Computed values

Task: estimate the GW (G0W0@r2SCAN) result for monoclinic ZrO2 (P21/c) (+4.5% shear strain between [010] and [100]).
Answer: computed bandgap energy 5.31 eV
Experimentally, unstrained ZrO2 (P21/c) has a band gap of 5.5 eV.

Q: What does PBEsol+DMFT give for CoFeV (P4/nmm, No. 129)?
A: The computed bandgap energy is 0.00 eV.